First-principles data

cubic CoS in F-43m; r²SCAN+rVV10; ΔE_f: -0.36 eV/atom [experiment: CoS (β, P63/mmc): formation enthalpy = -19.8 kcal/mol (298 K)]
rhombohedral RhPo6Cl3 in R-3c; r²SCAN+rVV10; calculated bandgap: 0.71 eV
orthorhombic MgCuGa in Imma; r²SCAN; magnetic moment: 0.00 μB/atom
monoclinic MnSnO4 in P2/c; derived from a Pourbaix diagram (r²SCAN+U, with tabulated energies of ions and oxides); maximum Pourbaix decomposition energy per Mn atom at pH 0 from 1.23 to 1.8 V: 0.94 eV